| compound | space group | system | method | remark | result | expt. |
|---|---|---|---|---|---|---|
| intermetallic Ca2AuGa | Fm-3m | - | vdW-DF3-opt1 | - | lowest optical phonon frequency at Γ (imaginary shown as negative) 71.53 cm^-1 | - |
| NbMoGe4 (niobium molybdenum germanide) | C2/m | - | r2SCAN-L | doubtful: it includes the strain energy of another functional's geometry | E_form -0.11 eV/atom | - |
| indium metal | I4/mmm | - | r²SCAN | - | electronic density of states near the Fermi level (within about 0.2 eV) 0.408 states/eV per atom; average Fermi velocity 16.48 10⁵ m/s; intraband plasma frequency ω_p (isotropic average) 10.64 eV; basal-plane Drude plasma energy ħω_p 10.59 eV; ħω_p,c 10.75 eV; bulk resistivity × MFP, directional mean 7.367 10⁻¹⁶ Ω m² | plasma energy = 10.9 eV (unrestricted Drude plus two-Lorentz fit) |
| MoGeC2 | P3m1 | - | MACE-MPA-0 (machine-learned potential) | - | E_form 0.41 eV/atom | - |
| CaNiN | P42/mmc | - | r2SCAN+rVV10 | - | computed band gap 0.00 eV | - |
| Cs3TaO8 (cesium tantalum oxide) | I-42m | - | PBEsol | - | G_Hill 11.86 GPa; VRH-averaged elastic modulus E 31.45 GPa; stiffness matrix element C11 65.40 GPa; stiffness matrix element C12 22.86 GPa; stiffness matrix element C13 15.67 GPa | - |
| In2Ga2Al2Sb5As | P1 | - | HSE06 | - | ρ 5.142 g/cm3; avg. NN distance r_NN 2.615 Å; lattice parameter a 7.578 Å; b lattice parameter 7.595 Å; c-axis length 7.600 Å; average bond length from As to its 4 closest atoms 2.549 Å | - |
| ditin trioxide | R-3 | - | r²SCAN | - | E_form -1.62 eV/atom | - |
| KTlTe2 | I4/mcm | - | PBEsol | - | stiffness matrix element C44 5.76 GPa; polycrystalline Poisson's ratio ν (Hill average) 0.293; polycrystalline longitudinal sound velocity 2.221 km/s; transverse acoustic velocity v_T in polycrystalline form 1.203 km/s; θ_D from the mean sound velocity 123.9 K | - |
| K2NaCuF6 (potassium sodium copper fluoride) | Fm-3m | - | MS1 | - | mean atomic volume 14.1 A^3/atom | - |
| Sn3GeO8 | R-3 | - | HSE06 | - | computed band gap 2.64 eV | - |
| Ir5Si (iridium silicide) | Cmmm | on the lattice of Co5Si | optB88-vdW | - | electronic density of states near the Fermi level (within about 0.2 eV) 0.514 states/eV per atom | - |
| PdAlTe4 (palladium aluminum telluride) | C2/m | -2.4% biaxial strain in the (001) plane, other dimensions held | PET-OMAD-S (machine-learned potential) | - | lowest optical phonon frequency at Γ (imaginary shown as negative) 50.24 cm^-1 | - |
| CdScAlSe3Te | P1 | - | MACE-MPA-0 (machine-learned potential) | - | bulk modulus 25 GPa | - |
| Zr2NbCN | C2 | - | MACE-MPA-0 (machine-learned potential) | - | mean atomic volume 14.2 A^3/atom | - |
| CsScTe2 (cesium scandium telluride) | R-3m | - | PBEsol | doubtful | average electronic part of the relative permittivity 8.551; long-wavelength index of refraction (isotropic average) 2.924 | - |